formula	symmetry	method	calculated band gap [eV]	experimental value
rubidium protactinium tin selenide Rb₂PaSnSe₄	P2/m, monoclinic	r²SCAN+rVV10	0.8	-
ruthenium germanide Ru₂Ge₃	P4̄c2, tetragonal	GW (G0W0 from r²SCAN)	0.6	band gap = 0.34 eV (tetragonal (high-temperature), high-temperature phase, from resistivity, resistivity vs temperature)
CsUO₃Cl	P2₁/m, monoclinic	GW (G0W0 from r²SCAN)	4.1	-
La3ScO6	R-3	GW (G0W0 from r²SCAN)	6.0	-
IrMoSe4	P1	HSE06	1.3	-
Ca8AuZn2	C2/m	r2SCAN	0.0	-
half-Heusler ScNiSb	-	GW (G0W0 from r²SCAN)	0.5	band gap = 0.38 eV (Arrhenius fit of resistivity)
EuAsO4	I41/amd	HSE06	3.6	-
lanthanum scandate	R3̄c, rhombohedral	GW (G0W0 from r²SCAN)	6.3	LaScO3 (Pnma): band gap = 6.0 eV (onset of optical conductivity)
rock-salt AgBr	Fm-3m	GW (G0W0 from r²SCAN)	2.6	band gap = 2.5 eV (powder, UV-vis diffuse reflectance)
BaCu₂GeS₄	P3₁21, trigonal	GW (G0W0 from r²SCAN)	2.4	band gap = 2.49 eV (UV-vis diffuse reflectance)
SrBiTeO6	P-31c	r2SCAN	0.3	-
potassium americium bromide KAm₂Br₆	P3̄1m, trigonal	HSE06	0.2	-
potassium lead neptunium sulfide K₃PbNp₃S₈	R3̄m, rhombohedral	HSE06	0.9	-
MnP₂S₈	P1̄, triclinic	HSE06	1.1	-
calcium titanium oxide CaTi₂O₅	Pbam, orthorhombic	GW (G0W0 from r²SCAN)	4.5	-